Computed values

formula & space group & system & measured & method & result \\
\hline
Nb$_6$Fe$_7$ mu phase & - & - & - & r2SCAN meta-GGA & modulus of rigidity 91 GPa; elastic modulus 233 GPa \\
ZnO & No. 186 & - & - & Meep, on r2SCAN with the gap of HSE06 & flat-lens zone efficiency at λ = 633 nm 28.6 % \\
chalcopyrite BeGeAs$_2$ & - & - & - & r2SCAN meta-GGA & EPC constant λ at a p-type doping level of 0.1 holes/atom (r2SCAN) 0.39; logarithmic average frequency of the Eliashberg function α²F(ω) from r2SCAN with 0.1 doped holes per atom 25.0 meV; superconducting critical temperature T$_c$ at a hole doping of 0.1 per atom (anisotropic theory, r2SCAN) 0.8 K; r2SCAN T$_c$ for p-type doping of 0.1 holes per atom 0.9 K \\
CeRu2Si2 & I4/mmm & - & - & DFT (PBEsol) & minimum plasma frequency over all directions 1.89 eV; maximum plasma frequency over all directions 2.43 eV; Fermi velocity (RMS average) 1.64 10⁵ m/s; ρλ 20.8 10⁻¹⁶ Ω m²; minimum ρλ over the transport axes 16.2 10⁻¹⁶ Ω m²; highest ρλ among the transport axes 24.3 10⁻¹⁶ Ω m² \\
InAsSe$_3$(0 1 0) surface & No. 36 & - & - & r2SCAN+rVV10 & surface energy σ 0.1 J m-2 \\
Na2ZnSiO4 & Pc & - & volume 12.51 Å³/atom (diffraction) & r2SCAN+rVV10 & atomic volume 12 Å³/atom \\
Hf$_4$GaN$_2$ & No. 194 & - & - & r2SCAN meta-GGA & E$_{form}$ -1.3 eV atom⁻¹ \\
TbK$_{2}$Cl$_{5}$ & Pnma, no. 62 & - & - & r2SCAN meta-GGA & B$_0$ 22 GPa \\
KAu$_3$In$_4$ & No. 12 & - & - & r2SCAN meta-GGA & electrical resistivity at 300 K 31 μΩ cm \\
NbMo$_3$(2 1 1) surface & No. 225 & - & - & r2SCAN+rVV10 & workfunction 4.0 eV \\
Ba$_5$Ag$_6$ & No. 65 & - & - & r2SCAN meta-GGA & net magnetization 0.0 μ_B/atom \\
V$_6$RhSi & No. 200 & gap: HSE06 & - & r2SCAN+rVV10, with independent particles & layer thickness d (OD = 3, λ = 193 nm) 45 nm; Re(ñ) of the film at 193 nm 1.33; film extinction coefficient at 193 nm 2.43 \\